Simulation summary

PbAlO(BO3) (Pnma) by LAK → atomic volume 11.8 Å³/atom [experimental value: volume 11.33 Å³/atom (diffraction)]
zinc-blende GaSb, based on the r²SCAN-rVV10 crystal structure by QSGW → computed minimum direct energy gap 1.17 eV [experimental value: band gap 0.7 eV (zincblende, 300 K)]